Computed values

| crystal | space group | system | method | remark | enthalpy of formation [eV per atom] | expt. |
|---|---|---|---|---|---|---|
| tetragonal niobium ruthenium carbide NbRu5C4 | P4/mmm | - | PET-OMat-S (machine-learned potential) | - | 0.74 | - |
| triclinic intermetallic W2Rh2CoAl5 | P-1 | P-1-ordered | r2SCAN+rVV10 | doubtful: it includes the strain energy of another functional's geometry | -0.46 | - |
| monoclinic strontium magnesium lead telluride SrMg2PbTe4 | P2/m | - | WC | - | -0.98 | - |
| Mn3IrN | Pm-3m | - | DFT-PBEsol | not the ground state; doubtful | -0.28 | - |
| tetragonal TaNTe | P4/nmm | - | DFT (LDA) | - | -0.80 | - |
| tetragonal intermetallic CrRu4 | I4/m | - | SevenNet-l3i5 (machine-learned potential) | - | 0.07 | - |
| orthorhombic molybdenum disilicide | Pnma | - | optB88-vdW | doubtful: it includes the strain energy of another functional's geometry | -0.36 | MoSi2 (tetragonal, I4/mmm): formation enthalpy = -131.8 kJ/mol (298 K) |
| CuAsTe | Pbcn | - | DFT-PBEsol | - | 0.01 | - |
| orthorhombic Ge3Sn5 | Fmm2 | - | PET-MAD-S 1.6 (machine-learned potential) | - | 0.05 | - |
| hexagonal intermetallic PdIn | P6/mmm | - | MS2 | doubtful: it includes the strain energy of another functional's geometry | -0.52 | PdIn (Pm-3m): formation enthalpy = -122.8 kJ/mol (powder, 320 K, liquid-tin solution calorimetry) |
| orthorhombic cadmium beryllium telluride Cd3Be2Te5 | Imm2 | - | DFT-PBEsol | - | -0.33 | - |
| Ta2Ni | I4/mmm | - | RPA@r2SCAN | - | -0.07 | - |
| Ag2Cu5 | I4/mmm | started as I4/mmm | vdW-DF-C09 | doubtful: it includes the strain energy of another functional's geometry | 0.06 | - |
| tetragonal intermetallic AlMnPd6 | P4/mmm | - | DFT-PBEsol | - | -0.41 | - |
| orthorhombic La2Cd6SiGe | Amm2 | - | r2SCAN+SOC | doubtful: it includes the strain energy of another functional's geometry | -0.41 | - |
| orthorhombic intermetallic MoIr2Co | Amm2 | - | DFT-r2SCAN | - | -0.23 | - |